zinc-blende InP by HSEsol => calculated smallest direct gap 1.392 eV [lab value: band gap = 1.3 eV (sphalerite)]
trigonal GaAlN2 (P3m1, no. 156), neutral gallium vacancy (site 1 of 2), 32 atoms/cell by DFT-PBE => mean outward shift of the defect site's first shell of neighbours 0.186 Å, largest shift of a host atom 0.217 Å
WSTe (Pm), sheet, 2 layers by optB88-vdW => cleavage energy 0.4 J/m²
BiTeI, nanosheet, biaxially strained in-plane by +0.75% by DFT-PBE (remark: doubtful) => ionization potential 5.7 eV
1T-VS2 (P-3m1), sheet, 1 layer by DFT (LDA) => cleavage energy 0.3 J/m²
trigonal Ga2NAs (P3m1, no. 156), (11-20) facet, d_slab = 7.1 Å by DFT (LDA) (remark: doubtful: it includes the strain energy of another functional's geometry) => surface energy 0.4 J/m²
rhombohedral ZnGeCSe (R3m, no. 160) by DFT-PBE => volume 17 Å³ per atom
rhombohedral BiAsSeTe2 (R3m, no. 160), nanosheet, 1-layer by PBE+D3(BJ) => cleavage energy 0.5 J/m²
monoclinic W2MoS3Se3 (Cm, no. 8), nanosheet, 1-layer by HSE06@PBE => calculated smallest direct gap 2.309 eV
monoclinic Ga2AlP2As (Cm, no. 8) by SevenNet-0 (machine-learned potential) => shear modulus (Hill average) 32.21 GPa, Young's modulus (Hill average) 84.54 GPa
BiSbI6, nanosheet by WC (remark: doubtful: it includes the strain energy of another functional's geometry) => energy of mixing from BiI3 and SbI3 as such sheets 0.389 meV/atom
rhombohedral Zn2SSe (R3m, no. 160), (11-20) facet, d_slab = 5.8 Å by DFT-PBEsol => ionization potential 5.8 eV
monoclinic Sn2Ge3Se3Te2 (Cm, no. 8), neutral tin on the germanium site (site 1 of 3), 30-atom cell, chemical potentials of the pure elements by MACE-MPA-0 (machine-learned potential) => formation energy -0.3 eV
rhombohedral ScAlCTe (R3m, no. 160) by MACE-MPA-0 (machine-learned potential) => volume 21 Å³ per atom
AuIn (P4/mmm), (110) surface, 8.0 Å film by PBE+rVV10L => work function 4.5 eV
L10 NiCu, (110) facet, d_slab = 7.0 Å by DFT-PBE => work function 4.6 eV
GaNbS2Se2 (Pm) by PBE+D3(BJ) => lowest optical phonon at the zone centre (negative if imaginary) -84.95 cm⁻¹
trigonal IrCo3Ni2 (P-3m1, no. 164), (10-10) facet, d_slab = 8.8 Å by DFT-PBEsol => density of states within about 0.2 eV of the Fermi level 1.279 states/eV per atom, spin polarisation near the Fermi level -53.88 %, largest spin moment on one atom 1.880 μB
InN, slab cut parallel to the (10-10) plane, roughly 12 Å in thickness, outermost In sites occupied by Al by HSE06@PBE => calculated band gap 1.1 eV
CdTe, slab cut parallel to the (110) plane, thickness t ≈ 9 Å by DFT-PBEsol => electron affinity 4.0 eV
monoclinic Ta2WMoS8 (Cm, no. 8) by DFT-HSE06 => calculated band gap 0.0 eV
monoclinic Bi4Se5Te (C2/m, no. 12), nanosheet, 2-layer by HSE06@PBE => calculated smallest direct gap 0.913 eV
trigonal W2SSe3 (P3m1, no. 156), neutral selenium on the sulfur site, 24-atom cell, chemical potentials of the pure elements by PBE+D3(BJ) => formation energy 0.6 eV
orthorhombic MoSeTe (Pmn2_1, no. 31) by rVV10 => shear modulus (Hill average) 22.15 GPa, Young's modulus (Hill average) 56.30 GPa, Poisson's ratio (Hill average) 0.271
trigonal Ga2PAs (P3m1, no. 156), neutral gallium vacancy (next to 1 As and 3 P), 36 atoms/cell by DFT-r2SCAN => calculated widest gap near the Fermi level 1.195 eV, calculated gap between filled and empty levels 0.000 eV [lab value: undoped Ga2PAs (alloy, F-43m): band gap = 2.0 eV (300 K)]
orthorhombic Sr3P4 (Fdd2, no. 43), (010) facet, d_slab = 12.9 Å by DFT-r2SCAN => mean distance to the nearest neighbour 2.581 Å, distance between the film's outermost nuclei 11.41 Å, shortest distance between two atoms 2.219 Å
FePS3 (C2/m) by DFT (LDA) => largest spin moment on one atom 3.054 μB [lab value: ordered moment = 4.52 μB (monoclinic layered, single crystal, for Fe, 2 K, single-crystal neutron diffraction)]
hexagonal InS (P6_3/mmc, no. 194) by DFT-r2SCAN (remark: doubtful: it includes the strain energy of another functional's geometry) => formation energy -0.7 eV per atom [lab value: InS (Pnnm): formation enthalpy = -33 kcal/mol (298 K)]
Al5InGa2Se8, nanosheet by PBE+D3(BJ) (remark: doubtful) => electron affinity 3.8 eV
MoSSe (C2/m), sheet, 1 layer by HSE06@PBE => electron affinity 3.4 eV
hexagonal In2TeSe (P6_3mc, no. 186) by PBEsol+D3 => formation energy -0.4 eV per atom
triclinic In4Sb4SeSTe10 (P1, no. 1) by PBE+D3(BJ) => density 6.442 g/cm³, mean distance to the nearest neighbour 2.858 Å, lattice constant a 8.469 Å, lattice constant b 8.526 Å, lattice constant c 9.945 Å, mean distance from Se to its 3 nearest neighbours 2.829 Å